Computed values

[r2SCAN meta-GGA] TlNiHf₂F₁₁ [P1̄]: net magnetic moment = 0.13 μB/atom
[DFT (PBEsol)] AgCrO₂ [C2/m], +1.5% biaxial strain parallel to (010), zero out-of-plane strain: net magnetic moment = 0.00 μB/atom
[DFT (PBEsol)] CoNi [Fd3̄m]: net magnetic moment = 1.11 μB/atom; vs observed: CoNi (alloy, Fm-3m): saturation moment per atom = 1.235 μB (magnetic induction)
[RPBE] Ca₂MnNiO₆ [P4/mmm]: net magnetic moment = 0.26 μB/atom